DFT results

* L12 Fe₃Pd (space group Pm3̄m), moments aligned ferromagnetically: PBE a 3.729 Å, ρ 8.771 g cm⁻³, avg. NN distance r_NN 2.637 Å; vs measured: Fe3Pd (Pm-3m): a = 3.818 Å (diffraction)
* La2CoAlO6 (space group P4/mmm): PBE a 5.396 Å, c 3.823 Å, ρ 6.858 g cm⁻³, avg. NN distance r_NN 2.063 Å, shortest Al nearest-neighbour distance 1.900 Å, maximum first-shell Al–neighbour separation r_max 1.912 Å